Calculated properties

Experimentally, KNb3O8 (Cmcm) has a band gap of 3.7 eV (powder). the potassium niobium oxide KNb₃O₈ (space group Cmcm, no. 63) (on the r2SCAN structure) was studied in CAM-B3LYP, where its computed energy band gap equals 7.28 eV.
When Cu2BaGeS4 (P3121) is measured, the band gap is 2.49 eV (UV-vis diffuse reflectance). Within PBE+D3, Cu₂BaGeS₄ (space group P3₁21, no. 152) is found to have a computed energy band gap of 1.09 eV.
Within HSE06, the cesium tin iodide CsSnI₃ (space group Pnma, no. 62) (remark: it relaxed far from the starting structure) is found to have a computed energy band gap of 1.22 eV.
PdI₂O₆ (space group Pbca, no. 61) (on the r2SCAN+rVV10 structure) was studied in HSE06, where its computed energy band gap equals 2.85 eV.
Experimentally, HgCl (I4/mmm) has a band gap of 3.5 eV. calomel (HgCl) was studied in BLYP, where its computed energy band gap equals 2.88 eV.
VAg₂I₃O₁₁ (space group Pbca, no. 61) was studied in BLYP, where its computed energy band gap equals 1.10 eV.
Within r2SCAN with its own U and V, FeI2 (space group P-3m1) (on the r2SCAN+U+rVV10 structure) is found to have a computed energy band gap of 2.57 eV.
CuAs2O4 (space group P42/mbc) was studied in vdW-DF2, where its computed energy band gap equals 0.96 eV.
When ZnSb (Pbca) is measured, the band gap is 0.56 eV (298 K, from conductivity slope or optical absorption edge, not stated which). Within mTASK, orthorhombic ZnSb (space group Pbca) (on the r2SCAN structure) is found to have a computed energy band gap of 0.57 eV.
Experiment gives AgCl (Fm-3m) a band gap of 3.25 eV (indirect). rock-salt AgCl (space group Fm-3m, no. 225) (on the r2SCAN structure) was studied in CAM-B3LYP, where its computed energy band gap equals 5.34 eV.
Within G0W0 from r2SCAN, plus r2SCAN's shift by spin-orbit coupling, the lithium barium gallium selenide LiBa₄Ga₅Se₁₂ (space group P-42₁c, no. 114) (on the r2SCAN+rVV10 structure) is found to have a computed energy band gap of 3.35 eV.
cristobalite-like BPO₄ (on the r2SCAN structure) was studied in DD-RSH-CAM, where its computed energy band gap equals 12.42 eV.
Experimentally, CoCl2 (R-3m) has an optical gap of 3.35 eV (single crystal, charge-transfer absorption edge). CdCl2-type CoCl₂ was studied in MS2, where its computed energy band gap equals 1.92 eV.
As measured, PbVO5SeF (orthorhombic) has a band gap of 2.69 eV. Within DD-r2SCANH with spin-orbit coupling, PbVO₅SeF (space group Pbca, no. 61) (on the r2SCAN structure) is found to have a computed energy band gap of 4.88 eV.
As measured, PtS2 (P-3m1) has a band gap of 0.95 eV. Within LC-ωPBE, 1T-PtS₂ (on the r2SCAN+rVV10 structure) is found to have a computed energy band gap of 5.55 eV.
Within r2SCAN0, La3Te4 (space group I-43d) is found to have a computed energy band gap of 0.00 eV.